DFT results

compound, symmetry, case, lab value, theory, remark, theoretical E_g [eV]
RbHI₂, "C2/c, No. 15", constrained to the CsHI₂ lattice, -, DD-r2SCANH, -, 6.20
Sr₄Te₃, "R3̄m, No. 166", [112̄0] axis strained uniaxially by -2%, -, DFT-HSE06, -, 0.00
CsScS2, P63/mmc, -1.5% uniaxial strain along [1-100], -, DFT-HSE06, -, 2.58
MgCdZn₂S₄, "Cm, No. 8", biaxially strained by +1.6% in the (001) plane, -, DFT-HSE06, -, 3.03
Ru2NiAl3, P4/mmm, -, -, r2SCAN+rVV10, -, 0.00
Pb₂FeO₂F₂, "I4/mmm, No. 139", -, -, DFT-HSE06, doubtful, 2.11
Ba2Ag6SnPb, Amm2, -, -, optB88-vdW, -, 0.00
niobium phosphide, "R3m, No. 160", -, "NbP (non-centrosymmetric tetragonal, I41md): band gap = 0 eV (metallic, no gap)", DFT-HSE06, -, 0.00
Cs2Al2As2S, C2/m, at 4 GPa, -, DFT-PBEsol, -, 1.45
Ga₂BP₃, "Cmc2₁, No. 36", [010] axis strained uniaxially by +0.75%, -, LC-ωPBE, -, 6.14
ZrSSe, P21/m, -, "ZrSSe (P-3m1): band gap = 1.46 eV (single crystal, n-type, approximate)", QSGW, -, 1.64
In₄P₃As, "Pmm2, No. 25", -, -, DFT-HSE06, -, 1.11